Relaxed structures from a DFT study of Ge on S's site in ZnS (F-43m)

They can include metastable forms and reference structures, such as a clean host or a free molecule. Learned potentials proposed many of the starting structures, and made any amorphous part.

A periodic cell (GeS26Zn27, charge +4), relaxed in r2SCAN with forces of up to 0.24 eV/Å left:
54
Lattice="-8.0852 0 8.0852 0 8.0852 8.0852 -8.0852 8.0852 0" pbc="T T T"
Zn -5.117 7.811 2.946
Zn -1.507 3.768 3.732
S -3.948 3.997 3.999
S -6.732 6.686 4.015
S -9.307 9.463 3.967
Zn -5.363 5.407 5.406
Zn -5.345 10.722 5.417
Zn -7.988 8.032 5.453
Zn -10.88 10.664 5.601
S -6.738 4.011 6.686
S -9.4 6.692 6.709
S -3.974 6.696 6.712
S -6.675 9.386 6.735
S -9.401 12.066 6.71
S -12.198 9.293 6.773
Zn -5.12 2.953 7.819
Zn -0.261 7.749 7.75
Zn -7.984 5.441 8.038
Zn -2.696 10.695 8.042
Zn -5.407 13.341 8.016
Zn -5.33 8.039 8.065
Zn -10.675 8.069 8.06
Zn -8.019 10.713 8.076
Zn -10.751 13.46 8.095
S -12.214 6.768 9.279
S -6.676 6.7 9.415
S -9.384 9.384 9.401
S -3.988 9.38 9.406
S -12.079 12.08 9.449
S -6.694 12.064 9.409
S -9.369 14.78 9.445
S -9.297 3.91 9.466
Ge -15.714 10.381 10.43
Zn -10.897 5.601 10.637
Zn -2.693 8.039 10.726
Zn -8.018 8.062 10.715
Zn -10.679 10.737 10.745
Zn -5.355 10.705 10.708
Zn -8.036 13.378 10.742
Zn -13.422 13.481 10.738
S -14.867 11.986 12.022
S -9.409 6.664 12.068
S -12.089 9.433 12.092
S -6.696 9.393 12.068
S -9.391 12.089 12.098
S -12.071 14.777 12.104
Zn -5.398 8.025 13.348
Zn -8.036 10.737 13.375
Zn -10.729 13.429 13.434
Zn -10.757 8.074 13.452
Zn -16.129 13.452 13.473
S -9.378 9.424 14.772
S -12.067 12.08 14.791
S -14.772 14.75 14.758

A periodic cell (GeS26Zn27, charge +3, atomic moments summing to 0.5 μB), relaxed in r2SCAN:
54
Lattice="-8.0852 0 8.0852 0 8.0852 8.0852 -8.0852 8.0852 0" pbc="T T T"
Zn -2.722 5.359 2.679
Zn -0.37 2.929 2.925
Zn -5.129 7.696 2.952
S -4.055 4.019 4.029
S -6.791 6.698 4.052
S -9.461 9.377 4.055
Zn -2.717 2.684 5.368
Zn -10.779 5.395 5.39
Zn -5.403 5.358 5.363
Zn -0.106 5.446 5.442
Zn -2.661 7.991 5.424
Zn -8.086 8.082 5.421
Zn -5.41 10.78 5.539
S -6.797 4.046 6.699
S -9.439 6.73 6.729
S -4.084 6.718 6.717
S -12.114 9.376 6.706
S -9.446 12.093 6.726
S -6.758 9.406 6.753
Zn -5.163 2.92 7.72
Zn -0.283 7.815 7.803
Zn -2.644 5.445 7.979
Zn -8.093 5.422 8.073
Zn -10.747 8.083 8.08
Zn -5.397 8.085 8.089
Zn -2.751 10.746 8.085
Zn -8.085 10.777 8.085
Zn -5.426 13.423 8.089
S -9.47 4.047 9.369
S -12.117 6.697 9.376
S -6.76 6.738 9.41
S -9.417 9.405 9.411
S -4.064 9.416 9.425
S -12.12 12.119 9.438
S -6.746 12.098 9.425
S -9.453 14.793 9.448
Ge -13.757 10.539 10.495
Zn -2.744 8.09 10.75
Zn -8.08 13.424 10.746
Zn -5.397 5.537 10.776
Zn -8.082 8.084 10.773
Zn -10.628 10.778 10.762
Zn -5.4 10.768 10.769
S -9.454 6.718 12.086
S -6.745 9.416 12.104
S -12.141 9.456 12.113
S -14.821 12.123 12.138
S -9.43 12.135 12.138
S -12.116 14.823 12.14
Zn -5.422 8.09 13.426
Zn -8.084 10.745 13.419
S -9.471 9.447 14.785
S -12.117 12.135 14.825
S -14.808 14.795 14.805

A periodic cell (GeS26Zn27, atomic moments summing to 1.2 μB), relaxed in r2SCAN:
54
Lattice="-8.0852 0 8.0852 0 8.0852 8.0852 -8.0852 8.0852 0" pbc="T T T"
Zn -8.084 5.42 2.675
Zn -2.696 5.388 2.696
Zn -0.08 2.763 2.782
Zn -5.342 8.136 2.817
S -4.039 4.023 4.043
S -6.731 6.713 4.067
S -9.442 9.397 4.06
Zn -5.39 5.38 5.382
Zn -2.691 8.049 5.389
Zn -8.072 8.069 5.41
Zn -10.781 10.774 5.392
Zn -5.369 10.784 5.415
Zn -8.079 13.472 5.398
S -6.77 4.047 6.703
S -9.441 6.731 6.742
S -4.048 6.713 6.734
S -12.12 9.394 6.721
S -6.73 9.428 6.743
S -9.427 12.107 6.738
Zn -5.353 2.754 7.975
Zn -13.469 5.423 8.108
Zn -8.089 5.394 8.084
Zn -10.797 8.062 8.116
Zn -5.385 8.082 8.08
Zn -8.079 10.777 8.094
Zn -10.777 13.472 8.08
S -9.441 4.037 9.426
S -6.739 6.729 9.427
S -9.44 9.424 9.433
S -4.038 9.425 9.429
S -12.132 12.115 9.419
S -6.734 12.13 9.433
S -9.424 14.822 9.388
S -12.126 6.732 9.479
Ge -14.804 9.363 9.453
Zn -2.68 8.067 10.746
Zn -5.39 5.386 10.763
Zn -8.093 8.082 10.776
Zn -10.787 10.785 10.777
Zn -5.395 10.779 10.773
S -9.423 6.714 12.129
S -6.746 9.426 12.116
S -14.803 12.124 12.146
S -9.436 12.151 12.1
S -12.124 14.812 12.108
S -12.061 9.448 12.195
Zn -5.4 8.07 13.444
Zn -8.114 10.787 13.432
Zn -10.784 13.476 13.471
S -9.493 9.457 14.753
S -12.135 12.149 14.838
S -14.822 14.81 14.807
Zn -8.137 8.152 16.053
Zn -10.79 10.782 16.16

A periodic cell (GeS26Zn27, charge +4), relaxed in HSE06:
54
Lattice="-8.0852 0 8.0852 0 8.0852 8.0852 -8.0852 8.0852 0" pbc="T T T"
Zn -2.739 5.334 2.644
Zn -0.455 2.987 2.985
Zn -5.083 7.614 3.001
S -4.058 4.011 4.025
S -6.804 6.701 4.054
S -9.451 9.362 4.062
Zn -5.438 5.333 5.346
Zn -2.727 2.66 5.357
Zn -10.775 5.399 5.394
Zn -8.083 8.08 5.441
Zn -0.131 5.485 5.473
Zn -2.635 7.95 5.451
Zn -5.408 10.788 5.603
S -6.816 4.037 6.711
S -9.438 6.73 6.73
S -4.114 6.708 6.712
S -12.109 9.361 6.716
S -9.444 12.074 6.726
S -6.758 9.404 6.761
Zn -5.097 2.987 7.63
Zn -0.293 7.814 7.793
Zn -2.612 5.485 7.955
Zn -8.094 5.436 8.073
Zn -10.729 8.08 8.084
Zn -5.401 8.098 8.102
Zn -2.761 10.743 8.09
Zn -8.07 10.775 8.1
Zn -5.424 13.415 8.095
S -9.458 4.039 9.352
S -12.117 6.703 9.363
S -6.764 6.746 9.405
S -9.409 9.404 9.412
S -4.063 9.417 9.429
S -6.742 12.101 9.429
S -12.191 12.059 9.502
S -9.451 14.793 9.454
Ge -13.774 10.513 10.484
Zn -8.074 13.415 10.748
Zn -5.392 5.611 10.78
Zn -8.068 8.098 10.769
Zn -2.746 8.1 10.752
Zn -10.566 10.787 10.762
Zn -5.404 10.764 10.764
S -12.217 9.522 12.038
S -9.46 6.708 12.055
S -6.741 9.418 12.104
S -14.755 12.06 12.066
S -9.424 12.144 12.15
S -12.101 14.838 12.153
Zn -5.42 8.099 13.422
Zn -8.08 10.742 13.408
S -9.485 9.45 14.771
S -12.105 12.145 14.831
S -14.802 14.793 14.804

A periodic cell (GeS26Zn27, charge +3, net moment 1 μB), relaxed in HSE06:
54
Lattice="-8.0852 0 8.0852 0 8.0852 8.0852 -8.0852 8.0852 0" pbc="T T T"
Zn -5.379 5.354 0.049
Zn -8.033 5.36 2.702
Zn -2.782 5.454 2.69
Zn -0.508 3.003 2.892
Zn -5.132 8.02 2.946
S -4.056 4.04 4.03
S -6.754 6.817 3.998
S -9.473 9.38 4.023
Zn -5.387 5.465 5.298
Zn -2.746 2.665 5.353
Zn -10.768 5.403 5.405
Zn -8.072 8.11 5.415
Zn -0.093 5.384 5.454
Zn -2.567 8 5.507
Zn -5.295 10.702 5.53
S -6.825 4.167 6.615
S -9.453 6.785 6.721
S -12.161 9.39 6.715
S -9.435 12.023 6.734
S -4.04 6.688 6.763
S -6.727 9.406 6.759
Zn -5.227 3.002 7.6
Zn -0.248 7.738 7.838
Zn -2.642 5.372 8.001
Zn -8.107 5.481 8.062
Zn -10.76 8.114 8.098
Zn -5.38 8.074 8.095
Zn -8.046 10.748 8.12
Zn -2.742 10.756 8.084
S -9.541 4.153 9.345
S -6.745 6.735 9.424
S -12.168 6.809 9.414
S -9.408 9.407 9.437
S -4.054 9.422 9.425
S -6.728 12.108 9.441
S -12.224 11.929 9.528
S -9.473 14.736 9.468
Ge -14.063 10.447 10.166
Zn -2.763 8.07 10.746
Zn -5.393 5.497 10.763
Zn -8.069 8.08 10.784
Zn -5.39 10.77 10.778
Zn -10.628 10.708 10.872
S -14.719 11.908 11.994
S -9.4 6.683 12.116
S -6.741 9.425 12.117
S -9.413 12.162 12.146
S -12.128 14.796 12.132
S -11.939 9.418 12.307
Zn -5.423 8.075 13.413
Zn -8.085 10.761 13.426
S -12.109 12.153 14.839
S -14.785 14.735 14.784
S -9.356 9.451 14.896

A periodic cell (GeS26Zn27, charge +2), relaxed in HSE06 with forces of up to 0.10 eV/Å left:
54
Lattice="-8.0852 0 8.0852 0 8.0852 8.0852 -8.0852 8.0852 0" pbc="T T T"
Zn -5.421 5.437 0.037
Ge -7.425 8.912 1.943
Zn -5.38 8.041 2.934
S -9.081 9.297 3.749
S -3.966 3.964 4.003
S -6.681 6.524 4.16
Zn -10.766 5.376 5.394
Zn -7.95 7.976 5.447
Zn -2.733 7.992 5.356
Zn -10.734 10.811 5.401
Zn -5.353 10.764 5.447
Zn -5.317 5.223 5.459
S -9.42 6.731 6.725
S -12.016 9.36 6.67
S -6.683 9.387 6.743
S -9.331 12.066 6.709
S -6.761 3.921 6.79
S -3.997 6.625 6.76
Zn -5.046 2.893 7.812
Zn -2.769 10.785 8.044
Zn -8.04 5.428 8.06
Zn -10.724 8.049 8.136
Zn -5.339 8.031 8.068
Zn -8.024 10.717 8.106
Zn -10.706 13.389 8.075
S -9.523 4.136 9.337
S -6.705 6.72 9.423
S -9.396 9.402 9.445
S -4.013 9.392 9.41
S -6.695 12.081 9.427
S -12.201 6.827 9.462
S -12.078 12.073 9.474
S -9.352 14.731 9.451
Zn -2.702 8.014 10.69
Zn -5.337 5.435 10.753
Zn -10.855 5.481 10.754
Zn -8.064 8.055 10.779
Zn -10.73 10.707 10.814
Zn -5.367 10.726 10.756
Zn -8.03 13.35 10.823
Zn -8.416 3.329 11.077
S -9.418 6.699 12.12
S -6.72 9.405 12.108
S -9.439 12.096 12.143
S -12.08 14.829 12.125
S -12.108 9.428 12.183
S -14.734 12.195 12.183
Zn -5.395 8.072 13.433
Zn -8.087 10.731 13.425
Zn -16.12 13.566 13.536
S -9.579 9.482 14.696
S -12.166 12.195 14.84
S -14.833 14.931 14.888
Zn -8.332 8.162 15.985

A periodic cell (GeS26Zn27, charge +1, net moment 3 μB), relaxed in HSE06:
54
Lattice="-8.0852 0 8.0852 0 8.0852 8.0852 -8.0852 8.0852 0" pbc="T T T"
Zn -2.694 5.396 2.7
Zn -0.15 2.846 2.84
Zn -5.237 7.934 2.84
S -4.043 4.041 4.035
S -6.758 6.72 4.051
S -9.448 9.406 4.056
Zn -2.693 2.717 5.383
Zn -5.377 5.397 5.384
Zn -0.012 5.395 5.384
Zn -8.08 8.089 5.413
Zn -5.393 10.778 5.409
S -6.756 4.056 6.715
S -9.433 6.73 6.729
S -4.042 6.739 6.734
S -12.106 9.407 6.714
S -6.736 9.427 6.739
S -9.429 12.125 6.736
Zn -5.238 2.845 7.93
Zn -0.15 7.934 7.929
Zn -8.08 5.417 8.082
Zn -2.694 5.397 8.066
Zn -10.75 8.09 8.082
Zn -5.392 8.089 8.083
Zn -8.082 10.78 8.081
Zn -2.719 10.778 8.082
Zn -5.393 13.448 8.082
S -9.448 4.055 9.405
S -12.112 6.719 9.404
S -6.735 6.738 9.428
Ge -14.824 9.448 9.426
S -9.424 9.429 9.427
S -4.046 9.428 9.428
S -12.107 12.141 9.449
S -6.736 12.117 9.429
S -9.445 14.804 9.452
Zn -5.392 5.417 10.772
Zn -8.081 8.089 10.771
Zn -2.723 8.089 10.773
Zn -10.754 10.777 10.772
Zn -5.39 10.78 10.772
Zn -8.08 13.45 10.772
S -9.43 6.738 12.122
S -6.736 9.429 12.116
S -12.112 9.451 12.137
S -14.799 12.14 12.14
S -9.432 12.124 12.125
S -12.123 14.814 12.127
Zn -5.392 8.09 13.441
Zn -8.08 10.778 13.447
Zn -10.779 8.081 13.469
Zn -10.778 13.476 13.469
S -9.446 9.45 14.804
S -12.123 12.125 14.814
S -14.799 14.803 14.803

A periodic cell (GeS26Zn27, charge -2), relaxed in HSE06 with forces of up to 0.17 eV/Å left:
54
Lattice="-8.0852 0 8.0852 0 8.0852 8.0852 -8.0852 8.0852 0" pbc="T T T"
Zn -5.385 2.704 2.696
Zn -8.092 5.417 2.707
Zn -10.752 8.078 2.704
S -4.042 4.047 4.044
S -6.734 6.71 4.066
S -9.472 9.426 4.087
Zn -8.084 2.698 5.423
Zn -2.692 2.703 5.388
Zn -10.775 5.389 5.392
Zn -5.403 5.405 5.384
Zn -13.465 8.076 5.415
Zn -8.091 8.076 5.364
S -6.722 4.071 6.701
S -9.424 6.726 6.748
S -4.034 6.738 6.729
S -12.083 9.427 6.691
S -6.742 9.425 6.733
S -9.427 12.133 6.736
Zn -10.745 2.698 8.083
Zn -13.461 5.417 8.074
Zn -8.079 5.354 8.085
Zn -2.69 5.404 8.092
Zn -16.135 8.111 8.12
Zn -10.805 8.08 8.075
Zn -5.382 8.086 8.078
Zn -13.473 10.771 8.094
Zn -8.086 10.788 8.082
S -9.469 4.078 9.438
S -12.094 6.705 9.429
S -6.735 6.736 9.431
S -9.431 9.422 9.427
S -4.036 9.425 9.439
Ge -14.825 9.48 9.426
S -6.735 12.133 9.431
S -12.083 12.166 9.43
S -9.461 14.786 9.438
Zn -13.51 8.121 10.735
Zn -10.784 5.403 10.768
Zn -8.086 8.086 10.787
Zn -16.164 10.773 10.774
Zn -10.809 10.782 10.78
Zn -13.476 13.445 10.779
S -9.439 6.74 12.132
S -12.104 9.425 12.147
S -6.726 9.427 12.133
S -9.433 12.113 12.129
S -12.128 14.807 12.123
S -14.825 12.162 12.168
Zn -13.47 10.783 13.443
Zn -8.073 5.406 13.475
Zn -10.78 8.123 13.473
S -9.452 9.424 14.801
S -12.121 12.114 14.821
S -14.817 14.788 14.793

A periodic cell (GeS26Zn27, charge -1, net moment 1 μB), relaxed in HSE06:
54
Lattice="-8.0852 0 8.0852 0 8.0852 8.0852 -8.0852 8.0852 0" pbc="T T T"
Zn -5.388 2.696 2.692
Zn -8.09 5.399 2.697
Zn -2.694 5.38 2.694
Zn -5.375 8.049 2.725
Zn -10.736 8.099 2.684
S -4.033 4.019 4.049
S -9.387 9.474 4.001
S -6.74 6.684 4.08
Zn -10.777 5.4 5.39
Zn -5.384 5.381 5.388
Zn -13.48 8.097 5.426
Zn -8.077 8.098 5.352
Zn -2.695 8.079 5.388
Zn -10.778 10.744 5.389
Zn -8.086 13.465 5.386
S -6.772 4.086 6.701
S -4.038 6.717 6.738
S -9.445 6.778 6.727
S -6.736 9.428 6.734
S -9.434 12.106 6.73
S -12.169 9.475 6.777
Zn -13.465 5.4 8.081
Zn -8.103 5.426 8.065
Zn -0.011 8.049 8.055
Zn -10.82 8.101 8.092
Zn -5.38 8.088 8.075
Zn -8.083 10.78 8.085
Zn -10.779 13.462 8.083
Zn -5.469 2.838 8.151
S -9.456 4.08 9.4
S -12.093 6.691 9.435
S -6.735 6.747 9.431
Ge -14.821 9.321 9.431
S -9.433 9.425 9.434
S -4.034 9.427 9.431
S -6.735 12.123 9.431
S -9.462 14.773 9.428
S -12.099 12.166 9.469
Zn -8.004 2.835 10.715
Zn -5.369 5.429 10.799
Zn -8.089 8.087 10.788
Zn -10.795 10.767 10.796
S -9.432 6.718 12.127
S -6.734 9.429 12.132
S -9.438 12.119 12.132
S -12.107 14.863 12.14
S -12.095 9.409 12.157
S -14.778 12.168 12.162
Zn -13.452 10.766 13.462
Zn -8.103 10.768 13.489
S -9.46 9.405 14.79
S -12.115 12.119 14.819
S -14.818 14.767 14.785
Zn -10.758 10.766 16.152

A periodic cell (GeS26Zn27, charge +2, net moment 2 μB), relaxed in HSE06:
54
Lattice="-8.0852 0 8.0852 0 8.0852 8.0852 -8.0852 8.0852 0" pbc="T T T"
Ge -7.359 9.167 1.992
Zn -5.261 7.896 2.932
S -9.162 9.333 3.795
S -3.988 3.988 4.011
S -6.739 6.585 4.093
Zn -10.698 10.786 5.327
Zn -5.345 5.286 5.413
Zn -8.005 8.025 5.424
Zn -2.698 8.054 5.414
Zn -5.366 10.763 5.439
S -9.426 6.74 6.708
S -4.024 6.655 6.739
S -12.025 9.383 6.658
S -6.704 9.394 6.737
S -9.382 12.071 6.706
S -6.763 3.973 6.76
Zn -5.069 2.912 7.783
Zn -0.216 7.9 7.98
Zn -8.056 5.447 8.057
Zn -5.357 8.046 8.071
Zn -10.719 8.076 8.104
Zn -8.048 10.734 8.085
Zn -2.727 10.765 8.077
Zn -10.786 13.371 8.061
Zn -5.393 13.449 8.105
S -9.521 4.164 9.354
S -6.711 6.723 9.427
S -12.167 6.787 9.413
S -9.399 9.405 9.438
S -4.021 9.395 9.419
S -6.71 12.074 9.426
S -12.131 12.055 9.479
S -9.464 14.671 9.457
Zn -2.711 8.027 10.721
Zn -5.343 5.448 10.774
Zn -10.83 5.474 10.787
Zn -8.066 8.06 10.782
Zn -10.738 10.713 10.796
Zn -5.371 10.736 10.763
Zn -8.074 13.347 10.788
Zn -8.219 3.294 10.933
S -9.429 6.734 12.143
S -6.722 9.408 12.114
S -12.079 14.826 12.144
S -12.117 9.423 12.167
S -9.438 12.065 12.154
S -14.727 12.249 12.24
Zn -5.39 8.079 13.435
Zn -8.076 5.475 13.546
Zn -8.081 10.715 13.453
Zn -10.763 13.448 13.477
S -9.451 9.426 14.834
S -12.123 12.136 14.836
S -14.783 14.873 14.883

A periodic cell (GeS26Zn27, charge +1, net moment 1 μB), relaxed in HSE06 with forces of up to 0.10 eV/Å left:
54
Lattice="-8.0852 0 8.0852 0 8.0852 8.0852 -8.0852 8.0852 0" pbc="T T T"
Zn -8.069 5.406 2.677
Zn -2.711 5.381 2.684
Zn -5.253 8.078 2.863
Zn -0.278 2.984 2.969
S -4.028 4.006 4.034
S -9.429 9.379 4.039
S -6.724 6.721 4.054
Zn -5.371 5.385 5.362
Zn -2.686 8.01 5.377
Zn -8.044 8.061 5.417
Zn -10.803 10.759 5.408
Zn -5.357 10.755 5.43
Zn -8.079 13.468 5.404
S -6.78 4.079 6.688
S -9.449 6.749 6.731
S -4.041 6.7 6.737
S -6.729 9.424 6.745
S -9.428 12.092 6.723
S -12.167 9.401 6.777
Zn -5.28 2.932 7.95
Zn -0.162 8.095 7.932
Zn -8.079 5.438 8.065
Zn -10.764 8.078 8.116
Zn -5.383 8.071 8.073
Zn -8.078 10.773 8.091
Zn -2.741 10.759 8.051
Zn -10.753 13.472 8.067
Zn -5.402 13.473 8.096
Ge -14.633 9.185 9.263
S -9.436 4.03 9.375
S -12.126 6.726 9.439
S -6.737 6.736 9.43
S -9.427 9.43 9.436
S -4.054 9.424 9.421
S -6.739 12.119 9.43
S -9.434 14.819 9.414
S -12.092 12.152 9.463
Zn -2.724 8.064 10.736
Zn -5.375 5.435 10.768
Zn -8.09 8.083 10.776
Zn -10.747 10.779 10.794
Zn -5.402 10.774 10.767
S -9.413 6.685 12.107
S -6.746 9.427 12.115
S -14.769 12.113 12.13
S -9.423 12.158 12.11
S -12.125 14.835 12.137
S -12.038 9.454 12.205
Zn -8.104 10.782 13.431
Zn -5.423 8.082 13.453
Zn -10.778 13.478 13.466
S -9.514 9.462 14.727
S -12.134 12.153 14.825
S -14.828 14.816 14.822

A periodic cell (GeS26Zn27, charge +4), relaxed in DD-RSH-CAM with forces of up to 0.15 eV/Å left:
54
Lattice="-8.0852 0 8.0852 0 8.0852 8.0852 -8.0852 8.0852 0" pbc="T T T"
Zn -2.74 5.332 2.628
Zn -0.446 2.978 2.975
Zn -5.092 7.62 2.991
S -4.052 4.019 4.031
S -6.815 6.709 4.051
S -9.444 9.352 4.058
Zn -5.455 5.331 5.345
Zn -2.727 2.644 5.356
Zn -10.775 5.398 5.396
Zn -2.643 7.963 5.443
Zn -8.084 8.078 5.446
Zn -0.117 5.475 5.462
Zn -5.404 10.79 5.607
S -6.827 4.033 6.717
S -9.441 6.729 6.728
S -4.115 6.703 6.705
S -12.113 9.351 6.722
S -9.45 12.075 6.721
S -6.757 9.405 6.762
Zn -5.106 2.977 7.639
Zn -0.27 7.839 7.816
Zn -2.622 5.475 7.969
Zn -8.095 5.439 8.071
Zn -10.724 8.078 8.083
Zn -5.398 8.095 8.099
Zn -2.762 10.741 8.089
Zn -8.073 10.776 8.097
Zn -5.425 13.415 8.095
S -9.452 4.035 9.341
S -12.12 6.71 9.352
S -6.765 6.749 9.404
S -9.409 9.404 9.412
S -4.066 9.418 9.43
S -6.741 12.098 9.429
S -12.204 12.052 9.52
S -9.449 14.796 9.457
Ge -13.767 10.515 10.49
Zn -8.074 13.415 10.746
Zn -5.388 5.619 10.783
Zn -8.071 8.094 10.771
Zn -2.746 8.099 10.751
Zn -10.563 10.789 10.767
Zn -5.399 10.767 10.769
S -12.225 9.535 12.03
S -9.467 6.703 12.054
S -6.74 9.418 12.101
S -14.737 12.053 12.052
S -9.421 12.149 12.154
S -12.096 14.843 12.159
Zn -5.421 8.098 13.423
Zn -8.081 10.74 13.408
S -9.484 9.453 14.772
S -12.101 12.15 14.835
S -14.8 14.796 14.806

A periodic cell (GeS26Zn27, charge +3, net moment 1 μB), relaxed in DD-RSH-CAM:
54
Lattice="-8.0852 0 8.0852 0 8.0852 8.0852 -8.0852 8.0852 0" pbc="T T T"
Zn -5.377 5.352 0.05
Zn -8.031 5.358 2.707
Zn -2.788 5.462 2.679
Zn -0.525 3.003 2.881
Zn -5.143 8.04 2.935
S -4.049 4.047 4.031
S -6.752 6.827 3.981
S -9.467 9.373 4.023
Zn -5.397 5.47 5.29
Zn -2.746 2.648 5.353
Zn -10.766 5.398 5.405
Zn -8.067 8.106 5.412
Zn -0.082 5.375 5.45
Zn -2.553 7.994 5.525
Zn -5.292 10.699 5.527
S -6.836 4.178 6.612
S -9.461 6.793 6.714
S -12.163 9.379 6.719
S -9.434 12.016 6.731
S -4.043 6.678 6.763
S -6.726 9.409 6.754
Zn -5.236 3.001 7.58
Zn -0.211 7.762 7.875
Zn -10.728 13.446 8.009
Zn -8.112 5.485 8.059
Zn -10.76 8.111 8.104
Zn -5.38 8.072 8.091
Zn -8.043 10.746 8.123
Zn -2.74 10.751 8.079
S -9.548 4.16 9.333
S -6.739 6.729 9.422
S -12.185 6.819 9.415
S -9.41 9.41 9.443
S -4.056 9.422 9.425
S -6.726 12.111 9.444
S -12.239 11.925 9.524
S -9.468 14.732 9.468
Ge -14.065 10.468 10.17
Zn -2.756 8.067 10.742
Zn -5.39 5.503 10.773
Zn -8.07 8.071 10.783
Zn -5.388 10.771 10.781
Zn -10.634 10.706 10.873
S -14.725 11.903 11.99
S -9.402 6.677 12.118
S -6.746 9.424 12.113
S -9.414 12.158 12.145
S -12.123 14.804 12.137
S -11.929 9.411 12.317
Zn -5.43 8.072 13.416
Zn -8.085 10.759 13.428
S -12.11 12.152 14.838
S -14.786 14.733 14.789
S -9.339 9.454 14.909

A periodic cell (GeS26Zn27, charge +2), relaxed in DD-RSH-CAM:
54
Lattice="-8.0852 0 8.0852 0 8.0852 8.0852 -8.0852 8.0852 0" pbc="T T T"
Zn -5.439 5.451 0.015
Ge -7.584 8.816 1.922
Zn -7.966 5.249 2.795
Zn -5.505 7.966 2.894
S -9.087 9.316 3.788
S -3.95 3.951 4.037
S -6.653 6.468 4.259
Zn -2.806 7.979 5.287
Zn -5.375 10.755 5.411
Zn -5.285 5.172 5.544
Zn -7.944 7.968 5.457
Zn -10.723 10.838 5.465
S -9.424 6.723 6.723
S -12.005 9.359 6.692
S -9.28 12.08 6.742
S -6.756 3.864 6.846
S -3.947 6.615 6.799
S -6.667 9.377 6.752
Zn -13.118 10.943 7.896
Zn -2.8 10.814 8.018
Zn -8.044 5.413 8.055
Zn -10.718 8.03 8.145
Zn -5.319 8.018 8.071
Zn -7.992 10.698 8.13
Zn -10.599 13.439 8.116
S -9.577 4.168 9.317
S -6.701 6.709 9.413
S -12.23 6.828 9.446
S -9.387 9.39 9.447
S -3.989 9.392 9.405
S -6.667 12.082 9.437
S -12.007 12.117 9.481
S -9.2 14.829 9.525
Zn -5.329 5.426 10.745
Zn -2.691 8.037 10.718
Zn -10.898 5.491 10.753
Zn -8.055 8.038 10.779
Zn -10.732 10.677 10.827
Zn -5.337 10.72 10.763
Zn -8.444 3.332 11.03
S -9.428 6.691 12.106
S -12.195 9.404 12.104
S -6.714 9.409 12.1
S -9.447 12.097 12.129
S -14.755 12.194 12.148
S -12.075 14.833 12.114
Zn -5.373 8.087 13.423
Zn -8.079 10.749 13.407
Zn -10.766 13.462 13.47
Zn -16.104 13.573 13.519
S -9.675 9.53 14.59
S -12.206 12.207 14.798
S -14.844 14.97 14.87
Zn -8.337 8.288 15.844

A periodic cell (GeS26Zn27, charge +1, net moment 3 μB), relaxed in DD-RSH-CAM:
54
Lattice="-8.0852 0 8.0852 0 8.0852 8.0852 -8.0852 8.0852 0" pbc="T T T"
Zn -0.161 2.857 2.852
Zn -5.226 7.923 2.851
S -4.043 4.042 4.035
S -6.763 6.719 4.053
S -9.45 9.401 4.057
Zn -2.693 2.715 5.383
Zn -5.378 5.396 5.384
Zn -0.01 5.394 5.384
Zn -8.08 8.088 5.415
Zn -5.392 10.777 5.412
S -6.761 4.058 6.713
S -9.434 6.729 6.729
S -4.042 6.74 6.733
S -12.105 9.402 6.712
S -6.736 9.428 6.74
S -9.429 12.126 6.735
Zn -5.225 2.857 7.918
Zn -0.16 7.923 7.919
Zn -8.08 5.419 8.082
Zn -2.694 5.396 8.068
Zn -10.747 8.089 8.082
Zn -5.391 8.088 8.082
Zn -8.082 10.78 8.08
Zn -2.721 10.777 8.082
Zn -5.392 13.445 8.082
S -9.45 4.058 9.4
S -12.111 6.718 9.399
S -6.735 6.74 9.428
Ge -14.824 9.447 9.426
S -9.423 9.43 9.427
S -4.047 9.428 9.428
S -6.736 12.116 9.429
S -12.105 12.144 9.455
S -9.446 14.803 9.457
Zn -10.779 5.395 10.784
Zn -5.392 5.419 10.772
Zn -8.082 8.088 10.772
Zn -2.726 8.088 10.773
Zn -10.751 10.777 10.773
Zn -5.389 10.78 10.773
Zn -8.08 13.447 10.773
S -9.431 6.738 12.122
S -6.736 9.43 12.114
S -12.111 9.456 12.139
S -14.794 12.143 12.142
S -9.433 12.126 12.126
S -12.123 14.814 12.127
Zn -5.392 8.089 13.438
Zn -8.081 10.777 13.444
Zn -10.779 8.083 13.469
Zn -10.778 13.475 13.469
S -9.447 9.456 14.802
S -12.123 12.127 14.813
S -14.794 14.803 14.801

A periodic cell (GeS26Zn27, net moment 2 μB), relaxed in DD-RSH-CAM with forces of up to 0.15 eV/Å left:
54
Lattice="-8.0852 0 8.0852 0 8.0852 8.0852 -8.0852 8.0852 0" pbc="T T T"
Zn -5.39 2.699 2.692
Zn -8.067 5.418 2.681
Zn -2.7 5.387 2.697
Zn -0.108 2.786 2.788
S -4.034 4.026 4.047
S -6.719 6.721 4.059
S -9.442 9.391 4.056
Zn -10.78 5.392 5.388
Zn -5.382 5.387 5.382
Zn -2.689 8.03 5.392
Zn -8.059 8.068 5.399
Zn -10.775 10.774 5.391
Zn -5.378 10.783 5.41
Zn -8.078 13.47 5.402
S -6.76 4.059 6.708
S -9.434 6.737 6.737
S -12.11 9.394 6.724
S -6.733 9.43 6.745
S -9.431 12.113 6.738
S -4.043 6.708 6.751
Zn -5.31 2.784 7.963
Zn -13.484 5.42 8.101
Zn -8.084 5.403 8.084
Zn -10.774 8.068 8.11
Zn -5.384 8.083 8.082
Zn -8.077 10.783 8.09
Zn -2.719 10.789 8.074
Zn -10.765 13.472 8.092
S -9.45 4.053 9.413
S -6.735 6.736 9.432
S -9.425 9.43 9.432
S -4.046 9.43 9.431
S -12.118 12.123 9.439
S -6.732 12.127 9.433
S -9.424 14.828 9.411
S -12.116 6.727 9.456
Ge -14.798 9.342 9.454
Zn -5.39 5.395 10.774
Zn -8.087 8.085 10.781
Zn -2.7 8.071 10.756
Zn -10.762 10.783 10.787
Zn -13.356 8.11 10.914
S -9.415 6.708 12.122
S -6.735 9.429 12.122
S -14.806 12.13 12.14
S -9.424 12.157 12.107
S -12.126 14.817 12.121
S -12.037 9.467 12.217
Zn -8.096 10.791 13.442
Zn -5.406 8.07 13.463
S -9.514 9.479 14.735
S -12.141 12.155 14.833
S -14.836 14.822 14.819
Zn -8.196 8.141 16.04
